DFT results

Calculations on Sn3Si6C in Imm2 with DFT-PBEsol yield a formation energy of 0.3 eV/atom.
With DFT-PBEsol, we obtain for KScSiSe2S2 in P2_1 (lattice parameters set to KYSiSe2S2 values) a hole mass (harmonic mean over directions) of 1.387 m_e.
Calculations on Li2TeBr6 in R-3 with MACE-MPA-0+D3(BJ) (machine-learned potential) yield an elastic constant C44 of 6.16 GPa and a Poisson's ratio (Hill average) of 0.261.
Calculations on ordered AgInSe1.25S0.75 in P1 (under biaxial strain of -1% in the (001) plane) with DFT-PBEsol yield a volume of 26 Å³/atom.
Calculations on simple cubic Sn with rev-vdW-DF2 yield a density of states within about 0.2 eV of the Fermi level of 0.623 states/eV per atom, a shear modulus (Hill average) of 13.69 GPa, a Young's modulus (Hill average) of 37.01 GPa, an elastic constant C44 of 4.10 GPa and a Poisson's ratio (Hill average) of 0.352. As measured, Sn (I41/amd) has a shear modulus of 18.4 GPa (cast), a Young's modulus of 55 GPa (298 K) and a Poisson's ratio of 0.36.
Calculations on NbOBrI2 in C2/m with rev-vdW-DF2 yield a hole mass (harmonic mean over directions) of 1.185 m_e.
Calculations on Ag2BaNb2O7 in I4/mmm with evGW0@PBEsol yield a computed smallest direct gap of 2.514 eV.
Calculations on PbSiO3 in Pmmn (lattice parameters set to PbCO3 values) with rev-vdW-DF2 (remark: doubtful: two programs disagree under rev-vdW-DF2) yield an electron effective mass of 0.79 m_e.
With SevenNet-0 (machine-learned potential), we obtain for NiAu5Ag2 in I4/mmm a formation energy of 0.0 eV/atom.
Calculations on Co2AgAl in P4/mmm with EAM (force field) yield a lowest optical phonon at the zone centre (negative if imaginary) of 136.2 cm⁻¹.
With TASK, we obtain for BAlPSb in P-4m2 a density of states within about 0.2 eV of the Fermi level of 0.092 states/eV per atom.
With vdW-DF3-opt1, we obtain for TaMoSi2C4 in P3m1 (P = 6 GPa) a volume of 12 Å³/atom.
With DFT-r2SCAN, we obtain for Ta4CrC4 in I4/m a computed band gap of 0.0 eV.
With MACE-MPA-0 (machine-learned potential), we obtain for TiMn2In in P4/mmm an elastic constant C44 of 96.09 GPa, a Poisson's ratio (Hill average) of 0.275, a longitudinal speed of sound in a polycrystal of 4.788 km/s, a transverse speed of sound in a polycrystal of 2.668 km/s and an elastic Debye temperature of 353.9 K.
With PBEsol+DMFT, we obtain for ordered YTa0.5Nb0.5N2O in Pm a computed band gap of 3.0 eV.
With SevenNet-l3i5 (machine-learned potential), we obtain for Y2OsPt3Si4 in P-4m2 a shear modulus (Hill average) of 42.74 GPa, a Young's modulus (Hill average) of 118.2 GPa, an elastic constant C11 of 221.8 GPa, an elastic constant C12 of 122.6 GPa, an elastic constant C13 of 147.9 GPa and an elastic constant C33 of 241.0 GPa.
With r2SCAN+SOC, we obtain for NaBaVF6 in P312 a magnetic moment of 0.2 μB/atom.
Calculations on Li2CaGe in Fm-3m with rev-vdW-DF2 yield a volume of 18 Å³/atom.
With DFT-r2SCAN, we obtain for PbBi3O7 in C2221 (remark: doubtful: the average over energy may be far from the value at the Fermi level itself, and can even change the other way) a density of states within about 0.4 eV of the Fermi level of 0.286 states/eV per atom.
Calculations on C20H14S2 in P2_1/c with r2SCAN+D3(BJ) yield a computed smallest direct gap of 1.243 eV.
Calculations on Mg3Pb3Cu4In4 in Cm (Cm ordering, 88% unlike pairs) with DFT (LDA) (remark: doubtful: it includes the strain energy of another functional's geometry) yield an energy relative to the C2/m order with 100% unlike pairs of 3.458 meV/atom.
With DFT-r2SCAN, we obtain for ordered Al0.625Ga0.375N in C222 (-0.75% strain applied along the [100] axis) (remark: doubtful) a hole mass (harmonic mean over directions) of 0.579 m_e.
With DFT-r2SCAN, we obtain for B7N5P2 in R3m ((11-20)-plane biaxial strain: +1.5%, cell clamped out of plane) a mean distance to the nearest neighbour of 1.624 Å, a shortest distance from N to its first shell of neighbours of 1.571 Å and a longest distance from N to its first shell of neighbours of 1.700 Å.
Calculations on Ba2TlNbO6 in C2/m with DFT-PBEsol yield a volume of 15 Å³/atom.